Simulation summary

Crystal & Space group & Case & Theory & Remark & Result & experiment \\
\hline
TiTaSi$_{2}$ & No. 123 & - & PET-OMat-S (machine-learned potential) & - & bulk modulus B 133 GPa & - \\
AgZn$_{2}$InSe$_{4}$ & No. 6 & biaxially strained by -3.6% in the (001) plane, cell otherwise fixed & DFT (LDA) & - & strain energy 31.42 meV/atom; half-trace of the in-plane stress tensor (compression negative) -6.075 GPa & - \\
hcp osmium & - & - & DFT-PBE & without LO-TO splitting & highest optical phonon frequency at Γ 213 cm^-1 & - \\
AuCuSb & No. 25 & - & DFT-PBEsol & - & density of electronic states g(E) within roughly 0.2 eV on either side of the Fermi level 0.366 states/eV per atom & - \\
La6ZnGeC2 & P4/mmm & - & SevenNet-l3i5 (machine-learned potential) & - & ΔH$_{f}$ -0.3 eV atom⁻¹ & - \\
ZrTa & P-3m1 & - & DFT-PBEsol & - & D$_{calc}$ 11.39 g/cm3; mean nearest-neighbour (NN) spacing 2.949 Å; a-axis lattice constant 2.949 Å; c 10.54 Å; average distance from the Ta site to its 12 nearest neighbors 3.011 Å & - \\
FePTe$_{3}$ & - & 2D sheet, in-plane uniaxial ε = +4%, ⊥ shortest lattice translation, other dimensions kept constant & PET-MAD-S 1.6 (machine-learned potential) & - & strain energy 12.64 meV/atom; 2D uniaxial stress σ (positive in tension) 2.575 N/m & - \\
NbRuB & P-62m & - & PW91 & - & computed E$_{g}$ 0.0 eV & NbRuB (Pmma): band gap 0 eV (a metal, no gap) \\
Ge3Sn & P-4m2 & +2.4% uniaxial strain along [110] & DFT-PBE & - & mean atomic volume 27 Å^3/atom & - \\
CaHf2O5 & Cmcm & +1.5% biaxial strain in the (001) plane & MACE-MPA-0 (machine-learned potential) & - & strain energy 5.818 meV/atom; half-trace of the in-plane stress tensor (compression negative) 4.184 GPa & - \\
AgCu5I6 & Pm & +1.5% uniaxial strain along [010] & PBE+D3+SOC & - & computed E$_{g}$ 1.1 eV & - \\
zinc blende cadmium telluride & No. 216 & - & Stillinger-Weber (force field) & - & polycrystalline shear modulus in the Voigt-Reuss-Hill approximation 19.92 GPa; Young's modulus E in the Hill approximation 51.71 GPa; elastic modulus C$_{11}$ 63.37 GPa; elastic modulus C$_{12}$ 32.25 GPa; elastic modulus C$_{44}$ 23.50 GPa & shear modulus 14.2 GPa, Young's modulus 37 GPa (zincblende), C11 53.3 GPa (cubic, single crystal, 300 K, ultrasonic or resonance frequency), C12 36.81 GPa (zincblende, 298 K), C44 20.44 GPa (zincblende, 300 K) \\
cubic potassium niobate & - & - & DFT-PBE & - & mean atomic volume 13 Å^3/atom & KNbO3 (P4mm): volume 12.98 Å³/atom (diffraction) \\
CdZnSSe & No. 8 & - & SCAN & - & CBM effective mass 0.13 m_0 & - \\
MoCrSi$_{2}$ & No. 4 & biaxially strained by +1.6% in the (100) plane & DFT-r2SCAN & - & a-axis lattice constant 4.669 Å; unit cell dimension b 4.810 Å; c 4.797 Å; D$_{calc}$ 6.294 g/cm3; mean nearest-neighbour (NN) spacing 2.378 Å; shortest Cr–neighbor distance in the first coordination shell 2.333 Å & - \\
Si3C2Ge & P3m1 & - & DFT (LDA) & - & mean atomic volume 13 Å^3/atom & - \\
Mg2SnGeO6 & R3 & - & MACE-MPA-0 (machine-learned potential) & - & elastic modulus C$_{44}$ 97.08 GPa; Hill-averaged Poisson ratio 0.265; isotropic aggregate V$_{P}$ 7.615 km s⁻¹; speed of sound (shear waves, polycrystal) 4.305 km s⁻¹; elastic-constant Debye temperature T$_{D}$ 647.1 K & - \\
AlBN$_{2}$ & No. 156 & - & DFT-PBEsol & - & min. optical phonon freq. at Γ (imag. as negative) 156.5 cm^-1 & - \\
K2MnS2 & Ibam & on the lattice of Rb2MnS2 & DFT-PBE & - & net spin moment 1.0 μ_B/atom & - \\
Pb2HfTiO6 & P4mm & +2% biaxial strain in the (001) plane & DFT-PBE & - & mean atomic volume 14 Å^3/atom & - \\
IrCo$_{7}$ & No. 187 & biaxially strained by +3% in the (0001) plane, cell otherwise fixed & DFT-PBE & - & computed E$_{g}$ 0.0 eV & - \\
alpha-silicon nitride & - & biaxially strained by +1.6% in the (0001) plane & vdW-DF-cx & - & directionally averaged hole effective mass (harmonic mean) 1.281 m_0 & - \\
cotunnite-type barium chloride & - & - & DFT-PBE & - & computed E$_{g}$ 5.1 eV & - \\
indium monotelluride (InTe) & - & 2D sheet & DFT (LDA) & - & E$_{vac}$ − E$_{VBM}$ 5.6 eV & - \\
Sn$_{2}$GeSiO$_{8}$ & No. 65 & -1.2% [001] uniaxial strain & DFT-PBEsol & - & mean atomic volume 10 Å^3/atom & - \\
Pb$_{3}$SeTe$_{2}$ & No. 15 & - & DFT-PBEsol & - & mean atomic volume 32 Å^3/atom & - \\
fluorite calcium fluoride & - & - & GW (G₀W₀@PBE) & - & computed E$_{g}$ 10.6 eV & band gap 12.0 eV (298 K) \\
Ag$_{2}$MgHgAs$_{2}$S$_{6}$ & No. 1 & - & DFT-PBEsol & - & CBM effective mass 0.44 m_0 & - \\
TiSiO4 & P2 & - & DFT-PBE & - & ΔH$_{f}$ -2.9 eV atom⁻¹ & - \\
Cr$_{3}$AsO$_{7}$ & No. 160 & - & PBE+U & - & a-axis lattice constant 8.191 Å; c 7.188 Å & - \\
Ga$_{4}$Al$_{2}$SbPAs$_{4}$ & No. 5 & biaxially strained by +2% in the (001) plane, cell otherwise fixed & HSE06@PBE & - & computed direct band gap 1.075 eV & - \\
pyrochlore Y$_{2}$Mn$_{2}$O$_{7}$ & - & opposite spins on successive (001) layers & PBEsol+U & doubtful: it includes the strain energy of another functional's geometry & E − E$_{FM}$ (FM-initialized reference) -174.6 meV per Mn atom & - \\